DFT results

ScAg2Al (Fm-3m); r²SCAN; bulk modulus: 105 GPa
CrB-type MnB; r²SCAN; largest atomic moment: 2.16 μB; magnetisation: 1.46 T; size of the spin polarisation at Fermi level: 8 %; lead of parallel spins over the best other order: 5.4 meV per magnetic atom [expt.: saturation moment per atom 0.77 μB (10 K, vibrating-sample magnetometry)]
Zr8H9 (R32); GGA-PBEsol; net magnetic moment: 0.00 μB per atom
CsBiHf2O6 (R3m); r2SCAN+rVV10; formation energy: -2.85 eV per atom